Computed values

GGA-PBEsol predicts that a 2D sheet of ordered W0.5Mo0.5O3 has a calculated smallest direct gap of 2.108 eV.

GW (G0W0 from PBEsol) predicts that HfZrSnGeO8 [Pm] (-1.5% uniaxial strain along [001]) has a calculated smallest direct gap of 3.854 eV.

HSEsol predicts that TiGeO4 [No. 14] (under uniaxial strain of -4.5% in the [100] direction) has a calculated smallest direct gap of 3.309 eV.

HSE predicts that wurtzite AlAs [No. 186] has a calculated smallest direct gap of 2.507 eV. Experiment gives AlAs (zincblende, F-43m) a smallest direct gap of 3.03 eV (300 K, excitonic gap, photoluminescence).

HSE06@PBE gives W3MoSe6Te2 [No. 25] (under uniaxial strain of -1% in the [001] direction) a calculated smallest direct gap of 1.359 eV.

GFN1-xTB (tight binding) gives wurtzite BN ((0001) plane strained biaxially by -0.75%) a calculated smallest direct gap of 9.579 eV. In the lab, BN (hexagonal (h-BN), P63/mmc) shows a smallest direct gap of 6.45 eV (film, doped, 300 K, photocurrent excitation spectroscopy).

GGA-PBE predicts that ZrGeSi2O8 [No. 12] (external pressure of 6 GPa) has a calculated smallest direct gap of 3.130 eV.

HSE06@PBE gives forsterite (Mg2SiO4) [No. 62] (external pressure of 6 GPa) a calculated smallest direct gap of 6.944 eV. When Mg2SiO4 (forsterite, Pnma) at ambient pressure is measured, the band gap is 8.4 eV (single crystal).

PBE+U gives SrTiO3 (strontium titanium oxide) [No. 38] a calculated smallest direct gap of 2.712 eV. When SrTiO3 (cubic perovskite, Pm-3m) is measured, the smallest direct gap is 3.77 eV (single crystal, 300 K, spectroscopic ellipsometry).

GGA-PBE predicts that Sr3MgNb2O9 (strontium magnesium niobium oxide) [No. 164] (under uniaxial strain of +0.5% in the [11-20] direction) has a calculated smallest direct gap of 3.002 eV.

r²SCAN gives Ge6S3SeTe2 [No. 12] a calculated smallest direct gap of 0.258 eV.

HSE03 gives KInF4 (potassium indium fluoride) [No. 119] (keeping the KGaF4 lattice) a calculated smallest direct gap of 5.916 eV.

revPBE+D3(BJ) gives AlB5N6 [No. 155] ((0001) plane strained biaxially by -2%) a calculated smallest direct gap of 3.904 eV.

GGA-PBEsol gives sphalerite (ZnS) a calculated smallest direct gap of 2.082 eV. When ZnS (F-43m) is measured, the band gap is 3.6 eV (β, 0 K).

HSE06@PBE gives ordered Sn0.5Ge0.5S2 [No. 164] a calculated smallest direct gap of 1.786 eV.

r²SCAN predicts that Ga5AlAs5P [No. 156] has a calculated smallest direct gap of 1.145 eV.